Calculations on Fe4Co2Al3Si3 [Imm2] with PBEsol yield a B_0 of 234 GPa. With MACE-MPA-0 (machine-learned potential), we obtain for YZr2B6 [P6/mmm] a B_0 of 231 GPa. With PET-OMAD-S (machine-learned potential), we obtain for B5N2PAs2 [R3m] a B_0 of 184 GPa. With PET-OMat-S (machine-learned potential), we obtain for InGeSb2 [R-3m] a B_0 of 50 GPa. With PBEsol, we obtain for CaMg3La2 [P4/mmm] a B_0 of 32 GPa. Calculations on cubic BaF2 [Fm-3m] (started as C2/m) with PBEsol yield a B_0 of 62 GPa. In experiments on it, the bulk modulus is 57 GPa (cubic, polycrystal, 293 K). With r2SCAN, we obtain for CsRbPb2F6 [Pm] a B_0 of 12 GPa. Calculations on LiCaRuGa3 [R3m] with PBEsol yield a B_0 of 85 GPa. With SevenNet-0 (machine-learned potential), we obtain for HfCrSi2C4 [P3m1] (remark: doubtful: the cell is unstable against strain in DFT) a B_0 of 200 GPa. Calculations on ScAlO3 [R3c] with r2SCAN yield a B_0 of 195 GPa. In the lab, ScAlO3 (Pnma) shows a bulk modulus of 218 GPa (isothermal equation of state from diffraction to 5.2 GPa). With r2SCAN, we obtain for β-MoSi2 [P6222] a B_0 of 222 GPa. Experimentally, MoSi2 (tetragonal, I4/mmm) has a bulk modulus of 193.5 GPa (about 96% dense, 6.041 g/cc). Calculations on CaZnAsF [P4/nmm] with PBEsol yield a B_0 of 65 GPa. Calculations on NiCo2Ga3 [P4/mmm] with PET-OMat-S (machine-learned potential) yield a B_0 of 163 GPa. With MACE-MPA-0 (machine-learned potential), we obtain for AuSnBi [F-43m] a B_0 of 56 GPa. With PBEsol, we obtain for Be2Si2As3P [C2] a B_0 of 86 GPa. Calculations on MgSc2O4 [Imma] with HSE06 yield a B_0 of 165 GPa.